Q: What does DFT-PBEsol give for antiperovskite SnCa3O in Pm-3m?
A: The bulk modulus is 60 GPa.

Task: estimate the DFT (r2SCAN) result for RuAl3Ti4 in Im-3m (remark: doubtful: the cell is unstable against strain in DFT).
Answer: bulk modulus 138 GPa

Q: What does DFT (r2SCAN) give for BCT-zinc oxide?
A: The bulk modulus is 138 GPa.
Experiment gives ZnO (zincite, P63mc) a bulk modulus of 142.6 GPa (single crystal, 298 K, adiabatic, constant electric field).

Task: estimate the DFT (r2SCAN) result for HgCo2Ti in Fm-3m (with the lattice vectors of TiCo2Sn) (remark: doubtful).
Answer: bulk modulus 153 GPa

Task: estimate the PET-OMAD-S (machine-learned potential) result for Sn2NCl in R-3m.
Answer: bulk modulus 60 GPa

Task: estimate the DFT (LDA) result for rock-salt potassium bromide in Fm-3m.
Answer: bulk modulus 21 GPa
As measured, KBr (Fm-3m) has a bulk modulus of 14.8 GPa (rocksalt, 293 K).

Task: estimate the PET-OMAD-S+D3(BJ) (machine-learned potential) result for Hf3Ge3N8 in P-6.
Answer: bulk modulus 131 GPa

Task: estimate the EAM (force field) result for Al3Co2 in R-3m (remark: doubtful: it relaxed to a cell whose proportions differ from the given one's by over 8%).
Answer: bulk modulus 92 GPa

Task: estimate the DFT-PBEsol result for K2Be2AsBi in P-6m2.
Answer: bulk modulus 34 GPa

Q: What does DFT-PBEsol give for Cu2GaAlO4 in P-3m1?
A: The bulk modulus is 175 GPa.

Q: What does DFT-PBE give for Al4GaPAs4 in R3m?
A: The bulk modulus is 69 GPa.

Q: What does MACE-MPA-0 (machine-learned potential) give for AgGaS2 (silver gallium sulfide) in I-42d (with the lattice vectors of AgGaSe2)?
A: The bulk modulus is 27 GPa.
Measurements on unstrained AgGaS2 (chalcopyrite, I-42d) find a bulk modulus of 67 GPa.

Task: estimate the DFT (LDA) result for Al2AsSb in R3m.
Answer: bulk modulus 63 GPa

Q: What does PET-MAD-S 1.6+D3(BJ) (machine-learned potential) give for ZnHg3S3Se in Pm?
A: The bulk modulus is 59 GPa.

Task: estimate the DFT (r2SCAN) result for Li3Ge in Fm-3m.
Answer: bulk modulus 35 GPa

Q: What does PET-MAD-S 1.6 (machine-learned potential) give for SnSi3C4 in P-43m?
A: The bulk modulus is 191 GPa.

Q: What does GFN1-xTB (tight binding) give for Cu5FBr4 in I4/mmm?
A: The bulk modulus is 62 GPa.

Task: estimate the SevenNet-0 (machine-learned potential) result for ZrHfGe2O8 in Pm.
Answer: bulk modulus 97 GPa

Q: What does PET-OMat-S+D3(BJ) (machine-learned potential) give for Mo3WS6Se2 in Cm?
A: The bulk modulus is 56 GPa.

Q: What does DFT-PBE give for Pd in Fm-3m?
A: The bulk modulus is 169 GPa.
In the lab, it shows a bulk modulus of 190.9 GPa (fcc).

Task: estimate the DFT (r2SCAN) result for NaCl-type tin selenide.
Answer: bulk modulus 54 GPa
In the lab, SnSe (Pnma) shows a bulk modulus of 31 GPa (isothermal).

Task: estimate the DFT-PBE result for B2 TiRu.
Answer: bulk modulus 215 GPa

Q: What does DFT-PBE give for AlGaIn2O4 in P-3m1?
A: The bulk modulus is 136 GPa.

Q: What does optB86b-vdW give for alpha-tin monoxide in P4/nmm?
A: The bulk modulus is 43 GPa.
When SnO (P4/nmm) is measured, the bulk modulus is 35 GPa (powder, energy-dispersive X-ray diffraction under pressure).